Pt₂CoFeO₆ in Cmmm, no. 65 was studied in PBEsol, where its formation energy per atom equals -0.78 eV/atom.
The (110) surface of TiCo2Ge in Fm-3m (8.2 Å film) was studied in LDA, where its calculated bandgap equals 0.00 eV.
A (001) film of Nb3WMo2 (about 14 Å thick ({110} on the underlying cubic axes), with Ta for the outermost Mo) was studied in r2SCAN, where its work function equals 4.72 eV.
Within r2SCAN, the Si(Ga) defect in Ga₃Ta₂Hf₃ in P6₃/mcm, no. 193 (1 in 12) is found to have a substitution energy E_sub of -0.92 eV.
GaZn₃Cu in Cmcm, no. 63 was studied in PET-MAD-S 1.6 (machine-learned potential), where its polycrystalline shear modulus in the Voigt-Reuss-Hill approximation equals 42.37 GPa, its Young's modulus (Voigt–Reuss–Hill average) equals 109.4 GPa, its ν_VRH equals 0.291, its longitudinal acoustic velocity (polycrystalline average) equals 4.341 km s⁻¹, its isotropic aggregate VS equals 2.357 km s⁻¹ and its θD from elastic constants equals 322.2 K.
The Hg(In) defect (site 2 of 2) in GaIn₄B₂As₇ in Imm2, no. 44 (1 in 8) was studied in PBEsol, where its calculated HOMO-LUMO gap equals 0.000 eV.
FeTi₂ in I4/mmm, no. 139 was studied in EAM (force field) (remark: doubtful: it relaxed to a cell whose proportions differ from the given one's by over 8%), where its atomic volume equals 15.1 Å3/atom.
Within HSE06, the (101̄0) Al₃ZnTi₂ surface in P6₃/mmc, no. 194 (13.3 Å film) is found to have a calculated bandgap of 0.00 eV.
Within r2SCAN, a neutral C vacancy in Nb3AlC in Cmcm (30-atom cell) is found to have a density of states within about 0.4 eV of the Fermi energy of 0.473 states/eV per atom.
Within TM, the neutral V(H) defect in a sheet of LiH₂N (48-atom cell) is found to have a cell spin magnetic moment of 1 Bohr magnetons.
Within HSE06, the Cu(Ir) defect in IrMgGe in P4/nmm, no. 129 (1 in 8) is found to have a density of states within about 0.4 eV of the Fermi energy of 0.335 states/eV per atom.
The Sb(W) defect in MoPt2-type Pt₂W (1 in 9) was studied in r2SCAN, where its unit-cell parameter a equals 2.788 angstrom, its unit-cell parameter b equals 3.969 angstrom, its c-axis length equals 8.336 angstrom, its mean dopant–neighbour distance over the 12 closest atoms equals 2.835 angstrom and its lattice volume change on a per-atom basis equals 1.382 %.
Within r2SCAN+rVV10, the Fe(Co) defect in CoSr₂O₂Cl₂ in I4/mmm, no. 139 (1 in 5) is found to have a cell spin magnetic moment of 14.88 Bohr magnetons and a maximum local spin moment of 3.515 Bohr magnetons.
Within HISS+SOC, the (100) Hg₂CdSTe₂ surface in Imm2, no. 44 (8.9 Å film) is found to have an electron affinity of 4.33 eV.
Within LDA, InAlP2 in Pmm2 is found to have a calculated largest gap near EF of 1.342 eV and a calculated HOMO-LUMO gap of 1.342 eV. Experimentally, Al0.5In0.5P (alloy, F-43m) has a smallest direct gap of 2.69 eV (film, 5 K).
Within HSE06, the (100) Pd₂Mo surface in Cmcm, no. 63 (16.4 Å film) is found to have a density of states within about 0.2 eV of the Fermi energy of 0.517 states/eV per atom.
Within r2SCAN, the (100) surface of Co3AlSi5 in C2/c (11.4 Å film) is found to have a density of states within about 0.2 eV of the Fermi energy of 0.451 states/eV per atom.
Al₄YMg in P3̄m1, no. 164 was studied in PBEsol, where its formation energy per atom equals -0.28 eV/atom.
Within LDA, the Cl(Te) defect (next to 2 Cd and 2 Zn) in Zn₃CdTe₄ in P4̄m2, no. 115 (1 in 16) is found to have a substitution energy E_sub of 0.34 eV.
The neutral V(Fe) defect (site 3 of 4) in CoFe₁₅ in Pm3̄m, no. 221 (32-atom cell) was studied in SOGGA, where its density of states within about 0.4 eV of the Fermi energy equals 0.976 states/eV per atom, its spin polarization near the Fermi level equals 22.90 %, its cell spin magnetic moment equals 67.4 Bohr magnetons and its maximum local spin moment equals 2.357 Bohr magnetons.
The neutral V(P) defect (next to 3 Fe and 6 Mn) in hexagonal FeMnP (27-atom cell) was studied in r2SCAN, where its mean outward displacement of first-shell atoms from the defect site equals -0.001 angstrom and its max. displacement of host atoms equals 0.087 angstrom.
The Mo(Nb) defect in Co₉WNb₂ in P4/mmm, no. 123 (1 in 8) was studied in HSE06, where its density of states within about 0.4 eV of the Fermi energy equals 0.483 states/eV per atom.
A neutral Au-on-K antisite (site 3 of 3) in RbK3Au2P2 in Pm (32-atom cell, from the pure elements) was studied in r2SCAN+D3(BJ), where its formation energy E_f equals 1.47 eV.
Within r2SCAN, the (101̄1) RaAs₂O₆ surface in P3̄1m, no. 162 (7.0 Å film) is found to have an ionization potential of 6.16 eV.